r²SCAN+U run on tetragonal Cs2MnF5 in I4mm (remark: the magnetic order is undecided) finished: largest site-resolved magnetic moment = 3.20 Bohr magnetons, net magnetization = 0.26 T, energy by which FM order is favored over the best competing order = 0.0 meV per magnetic atom
r2SCAN meta-GGA run on Mn5O8 in C2/m finished: largest site-resolved magnetic moment = 3.96 Bohr magnetons, net magnetization = 0.00 T, energy by which FM order is favored over the best competing order = -42 meV per magnetic atom [measured: ordered moment = 3.8 μB (for Mn, 9 K, neutron powder diffraction)]